DFT results

## KCaBr3 (potassium calcium bromide) [R-3], (11-20) face, t_film = 7.6 Å
HSE06 hybrid DFT results
EA: 2.06 eV

## Zr8C3N2 [C2/m], (110) face, t_film = 5.6 Å
r2SCAN meta-GGA results
average nearest-neighbor distance: 2.192 Å
extent of the slab's atomic coordinates along the surface normal: 4.006 Å
closest atom–atom distance: 2.124 Å

## yttrium indium nitride (Y9In3N2) [P-3m1], O_N defect, 1-in-4 replacement
DFT (PBEsol) results
DOS within ~0.4 eV of EF: 0.694 states/eV per atom

## Pt7Ga2Sn [I4/mmm], (100) surface, 4.0 Å film
LDA (VWN) results
remark: doubtful
DOS within ~0.2 eV of EF: 0.584 states/eV per atom

## ytterbium iron sulfide (Yb2FeS4) [Fd-3m]
DFT (PBEsol) results
max. atomic spin moment ms: 3.288 μ_B

## Nb4Ru4CN3 [I4mm]
r²SCAN+SOC results
formation energy from the elements: -0.61 eV atom⁻¹

## cubic Laves phase NbCr2, Si_Cr defect, 1-in-16 replacement
PET-OMat-S (machine-learned potential) results
substitution energy: -1.71 eV

## Ba-Ca-Pb compound BaCaPb [P4/nmm]
SevenNet-0 (machine-learned potential) results
remark: doubtful: it relaxed to a cell whose proportions differ from the given one's by over 8%
Hill shear modulus: 9.34 GPa
Young's modulus (Voigt–Reuss–Hill average): 24.95 GPa
C11: 32.44 GPa
C12: 21.65 GPa
C13: 19.96 GPa
C33: 41.81 GPa

## iridium platinum germanide (IrPtGe4), (110)-cut slab, ~8 Å thick
HSEsol results
calculated bandgap energy: 0.00 eV

## manganese rhenium oxide (Mn3ReO6) [P21/c], (010) face, t_film = 7.8 Å
r²SCAN+rVV10 results
remark: not the ground state; doubtful
workfunction: 4.23 eV

## Cd2CuP2O8 [P-1]
SevenNet-l3i5 (machine-learned potential) results
volume: 13.3 Å^3/atom
experiment: volume 12.51 Å³/atom (295 K, diffraction)

## Ta-Nb compound Ta7Nb5 [Cmmm], Ti_Nb defect (site 3 of 3), 1-in-10 replacement
DFT (PBEsol) results
substitution energy: 0.15 eV

## ordered Mg0.5Cd0.5S [P3m1], Mg_Cd^{0} defect (site 1 of 2), 32-atom supercell, elemental reference states
r2SCAN meta-GGA results
ΔEf: -1.75 eV

## In4AlP4As [I-4m2], (100) surface, 4.1 Å film
DFT (PBEsol) results
ionisation energy: 5.24 eV

## lutetium silver telluride (LuAgTe2) [P-3m1]
HSE06 hybrid DFT results
volume: 28.2 Å^3/atom

## Sc-Co-In compound ScCoIn5 [P4/mmm], Cu_Co defect, 1-in-4 replacement
HSE06 hybrid DFT results
DOS within ~0.4 eV of EF: 0.349 states/eV per atom

## Na2PdCl6 (sodium hexachloropalladate(IV)) [R-3]
PBEsol+DMFT results
maximum PM-phase persistent d-shell moment: 0.037 μ_B
max. instantaneous d moment: 1.069 μ_B

## BaSi (barium monosilicide) [Pnma], (010) face, t_film = 8.1 Å
DFT (PBEsol) results
average nearest-neighbor distance: 2.844 Å
extent of the slab's atomic coordinates along the surface normal: 6.753 Å
closest atom–atom distance: 2.347 Å

## Nb-Mn-Fe-Al compound NbMnFeAl [F-43m]
PBEsol+DMFT results
maximum PM-phase persistent d-shell moment: 0.818 μ_B
max. instantaneous d moment: 2.006 μ_B

## cadmium tin bromide (Cd2SnBr6) [C2/m], In_Cd defect, 1-in-8 replacement
r²SCAN+rVV10 results
remark: doubtful: it includes the strain energy of another functional's geometry
substitution energy: 0.99 eV

## Mn-Fe compound MnFe7 [Cmmm], (100) face, t_film = 6.9 Å
r2SCAN meta-GGA results
surface formation energy: 2.10 J/m^2

## Mg3SSe2 [Cc], (010) face, t_film = 6.2 Å
HSE06 hybrid DFT results
surface formation energy: 0.56 J/m^2

## CaZnSn [P63mc]
r²SCAN+SOC results
DOS within ~0.4 eV of EF: 0.099 states/eV per atom

## ordered In0.25Al0.75As0.5P0.5 [Pmm2]
r²SCAN0 results
calculated bandgap energy: 2.58 eV